DFT results

r²SCAN predicts that ordered Zn₀.₅Hg₀.₅Se₀.₅Te₀.₅ [P3m1] has an atomic volume of 28.9 Å³/atom.
optB88-vdW gives Al₄Ga₂N₃As₃ [Pmm2] an atomic volume of 16.1 Å³/atom.
PET-OMAD-S (machine-learned potential) predicts that SnSrS₂ [Cm] has an atomic volume of 25.6 Å³/atom.
MEAM (force field) gives Mo [Im-3m] (-1.6% biaxial strain in the (110) plane) an atomic volume of 15.3 Å³/atom. In the lab, unstrained Mo (Im-3m) shows a volume of 15.59 Å³/atom (diffraction).
PET-OMAD-S+D3(BJ) (machine-learned potential) predicts that Te2Se [R3m] (-1.2% biaxial strain in the (0001) plane) has an atomic volume of 26.7 Å³/atom.
GGA-PBEsol predicts that NbZrCN [P4/mmm] has an atomic volume of 11.4 Å³/atom.
BEEF-vdW gives AlPdLa [P6̄m2] an atomic volume of 24.0 Å³/atom.
GGA-PBEsol predicts that MnRh2Ga [Fm-3m] (+0.75% uniaxial strain along [001]) has an atomic volume of 13.3 Å³/atom.
GGA-PBEsol gives IrPd₃GeSi₃ [R3] an atomic volume of 14.0 Å³/atom.
r2SCAN+rVV10 gives ZnNiPdCa₂ [Imm2] (at 10 gigapascals) an atomic volume of 17.7 Å³/atom.
revTPSS predicts that rock-salt ZrN [Fm3̄m] (-2.4% strain applied along the [001] axis) has an atomic volume of 11.8 Å³/atom. When unstrained ZrN (Fm-3m) is measured, the volume is 11.99 Å³/atom (diffraction).
GGA-PBEsol predicts that CuYSeTe [R3̄m] has an atomic volume of 26.5 Å³/atom.
PET-OMAD-S+D3(BJ) (machine-learned potential) gives Ga8PAs5Sb2 [R3m] an atomic volume of 23.0 Å³/atom.
r²SCAN gives AgCs₅Cl₄ [I4/mmm] (+0.8% strain applied along the [001] axis) an atomic volume of 45.1 Å³/atom.
HSE gives Zn₃Rh₆NbHf₂ [Immm] an atomic volume of 14.9 Å³/atom.
GGA-PBEsol gives NbZr₃N₄ [I4/mmm] an atomic volume of 11.5 Å³/atom.
rVV10 gives YBiO₃ [R3̄] an atomic volume of 15.9 Å³/atom.
r²SCAN gives Ga3AlPAs3 [R3m] (at 4 GPa) an atomic volume of 21.1 Å³/atom.
GGA-PBEsol predicts that Ti₂SiO [R3m] has an atomic volume of 12.0 Å³/atom.
PET-OMAD-S (machine-learned potential) gives KRhSe2 [R3m] an atomic volume of 22.3 Å³/atom.
r²SCAN predicts that AgAl₅S₈ [F4̄3m] has an atomic volume of 18.5 Å³/atom.
WC predicts that Au₂O₃ [Fdd2] has an atomic volume of 13.0 Å³/atom. Measurements on it find a volume of 12.95 Å³/atom (diffraction).
LDA gives Hf₃Te₂ [I4/mmm] an atomic volume of 23.2 Å³/atom.
GGA-PBEsol gives ordered Ga₀.₂₅Al₀.₇₅Sb₀.₂₅As₀.₇₅ [R3m] (-1.2% strain applied along the [11̄00] axis) an atomic volume of 24.1 Å³/atom.
BEEF-vdW gives B2Al4N5P [P3m1] an atomic volume of 10.6 Å³/atom.
r²SCAN predicts that FeAuI₄ [I4̄] (remark: not the ground state) has an atomic volume of 39.1 Å³/atom.
OFR2 predicts that Zn₄BeSSe₄ [R3m] has an atomic volume of 20.6 Å³/atom.
r2SCAN+rVV10+SOC gives Ga₄Zn₂InMgBa₂ [C222] an atomic volume of 23.3 Å³/atom.
GGA-PBEsol gives BeTe [F4̄3m] an atomic volume of 22.1 Å³/atom.
r²SCAN gives Zn₂SnBe₂Te₅ [Imm2] an atomic volume of 28.3 Å³/atom.
LAK gives Zn₂LaBaGe₂ [P3̄m1] an atomic volume of 26.5 Å³/atom.
GGA-PBEsol gives SrRaBr₄ [R3̄m] ((0001) in-plane biaxial strain of +3%) an atomic volume of 36.6 Å³/atom.